First-principles data

| compound | space group | functional | volume [Å³ per atom] | expt. |
|---|---|---|---|---|
| ordered Ge0.5Si0.5O2 | C2 | DFT-PBE | 16.3 | - |
| tantalum tin antimonide Ta6SnSb | Pm-3 | DFT-PBEsol | 18.1 | - |
| indium scandium nitride InSc2N3 | P3m1 | DFT (LDA) | 14.2 | - |
| copper tin oxide CuSnO2 | P4mm | r2SCAN+D3(BJ) | 15.9 | - |
| sodium oxide NaO2 | Pnnm | DFT-PBEsol | 12.3 | volume = 13.53 Å³/atom (diffraction) |
| SrRh2Ge2 | I4/mmm | DFT-PBE | 19.5 | - |
| chalcopyrite LiGaTe2 | - | DFT-PBEsol | 29.4 | - |
| ordered AlTe0.5Se0.5 | P-6m2 | DFT (LDA) | 26.7 | - |